Calculated properties

GaB3N3P (Pmm2) by PET-OMat-S+D3(BJ) (machine-learned potential) (remark: without LO-TO splitting) → top optical phonon 1272 cm⁻¹
cubic scandium nitride, +2% biaxial strain parallel to (001) by revTPSS (remark: without LO-TO splitting) → top optical phonon 361 cm⁻¹ [observed: ScN (Fm-3m): highest zone-centre phonon 340.7 cm⁻¹ (film, spectroscopic ellipsometry)]
MgZnSn2Sb4 (I-4) by MACE-MPA-0 (machine-learned potential) (remark: without LO-TO splitting) → top optical phonon 257 cm⁻¹
GaAlP2 (#115), at the lattice parameters of GaAlAs2 by DFT (LDA) (remark: without LO-TO splitting) → top optical phonon 382 cm⁻¹